DFT results

1. Sn2Ru [Fm-3m, No. 225]: vdW-DF-C09 atomic volume 22 A^3/atom [lab value: Sn2Ru (I4/mcm): volume = 19.37 Å³/atom (diffraction)]
2. Al4Cr3 [I4/mmm, No. 139], -2.4% biaxial strain in the (001) plane: PBEsol atomic volume 13 A^3/atom
3. Zn2BeMgS4 [I-42m, No. 121]: HSE06 atomic volume 19 A^3/atom
4. PtSnTi2S8 [P3m1, No. 156]: r²SCAN+rVV10 atomic volume 20 A^3/atom
5. Cu4Ag2Al9 [C2/m], +0.75% uniaxial strain along [010]: N12 atomic volume 15 A^3/atom
6. Al5RuTi [P4/mmm, No. 123], -2% biaxial strain in the (001) plane: rMS-RPBEl atomic volume 16 A^3/atom
7. GaBiSO6 [P312, No. 149]: r²SCAN atomic volume 11 A^3/atom
8. Cd2Hg3Se5 [R-3m, No. 166]: PET-OMat-S (machine-learned potential) atomic volume 24 A^3/atom
9. CaGe3Te4 [Pm, No. 6]: r²SCAN atomic volume 29 A^3/atom
10. C18H22As2O4 [P-1, No. 2]: r²SCAN+D3(BJ) atomic volume 10 A^3/atom
11. δ′-NbN [P6_3/mmc, No. 194], +1.5% uniaxial strain along [11-20]: r²SCAN atomic volume 11 A^3/atom [lab value: unstrained NbN (P63/mmc): volume = 10.55 Å³/atom (diffraction)]
12. Ti3HfO8 [Cm, No. 8]: PET-OMat-S (machine-learned potential) atomic volume 12 A^3/atom
13. In2PSb [P-4m2, No. 115], at 1.5 GPa: PBEsol atomic volume 23 A^3/atom
14. C4H12Si [Pnma, No. 62], at 2 GPa: HSE06+D3 atomic volume 8 A^3/atom
15. ScICl [P-1, No. 2]: rev-vdW-DF2 atomic volume 27 A^3/atom
16. MnNi3Lu2Ge4 [P-4m2, No. 115]: MACE-MPA-0 (machine-learned potential) atomic volume 16 A^3/atom
17. Al2NiIr2MnHf2 [P-4m2, No. 115]: PET-OMat-S (machine-learned potential) atomic volume 15 A^3/atom
18. Ti2NiCo6Si2 [P3m1, No. 156]: r²SCAN atomic volume 12 A^3/atom
19. InZnAgTe3 [Cm, No. 8]: PBEsol atomic volume 31 A^3/atom
20. TaWV2C4 [C2/m]: PET-OMat-S (machine-learned potential) atomic volume 10 A^3/atom
21. SnSr2P2 [Immm, No. 71]: PET-OMAD-S (machine-learned potential) atomic volume 24 A^3/atom
22. cubic perovskite NiAgF3: PBEsol atomic volume 12 A^3/atom
23. Na2Nb2Se3S [P3m1]: MACE-MPA-0 (machine-learned potential) atomic volume 20 A^3/atom
24. TiZrThO6 [Cm, No. 8], +1.6% uniaxial strain along [100]: HSE06 atomic volume 14 A^3/atom
25. Cd3SSe2 [P3m1, No. 156]: PET-OMAD-S (machine-learned potential) atomic volume 27 A^3/atom
26. AlGaIn4N6 [P3, No. 143]: SevenNet-l3i5+D3(BJ) (machine-learned potential) atomic volume 14 A^3/atom
27. wolframite-type WMgO4 [P2/c, No. 13], -0.5% uniaxial strain along [010]: r²SCAN atomic volume 11 A^3/atom [lab value: unstrained WMgO4 (P2/c): volume = 10.98 Å³/atom (diffraction)]
28. SnHf2S4Se2 [P3m1, No. 156], at 1 GPa: rev-vdW-DF2 atomic volume 23 A^3/atom
29. V4Fe2NiPtSn4 [I-4]: HSE06 atomic volume 17 A^3/atom
30. Al3NiPdPtZr3 [P-62m, No. 189]: PBEsol atomic volume 17 A^3/atom
31. orthorhombic perovskite TiCaO3: mBEEF atomic volume 11 A^3/atom [lab value: volume = 11.18 Å³/atom (diffraction)]
32. Co2TiGe [Pm-3m, No. 221]: PBEsol atomic volume 12 A^3/atom